{"compound": "ScMn2 intermetallic", "space_group": "Fd-3m", "method": "MACE-MPA-0 (machine-learned potential)", "volume [Å³ per atom]": 14}
{"compound": "Ca3Sc2O7", "space_group": "I4/mmm", "method": "r2SCAN meta-GGA", "volume [Å³ per atom]": 14}
{"compound": "Ag2ZnSiSSe3", "space_group": "Cm", "system": "-1.2% biaxial strain in the (001) plane", "method": "r2SCAN meta-GGA", "volume [Å³ per atom]": 23}
{"compound": "Mg2RhAl3 intermetallic", "space_group": "R-3m", "system": "at 10 GPa", "method": "HSE06 hybrid DFT", "volume [Å³ per atom]": 15}
{"compound": "beta-tin(II) sulfide", "space_group": "Cmcm", "measured": "SnS (Pnma): volume 24.19 Å³/atom (diffraction)", "method": "MACE-MPA-0 (machine-learned potential)", "volume [Å³ per atom]": 26}
{"compound": "manganese sulfide (Mn5S6)", "space_group": "P-31c", "method": "SevenNet-l3i5 (machine-learned potential)", "remark": "not the ground state", "volume [Å³ per atom]": 17}
{"compound": "CaZn intermetallic", "space_group": "Pm-3m", "method": "PBEsol+D3(BJ)", "volume [Å³ per atom]": 22}
{"compound": "ordered Zr4CuAs0.5P0.5", "space_group": "P4/m", "system": "at 5 GPa", "method": "SevenNet-l3i5 (machine-learned potential)", "volume [Å³ per atom]": 19}